Benchmark for MoSe2Cl12 (Fdd2)

Volume
- experiment: 26.17 Å³/atom (diffraction)
- calculated, r2SCAN+U+rVV10: 25.56 Å³/atom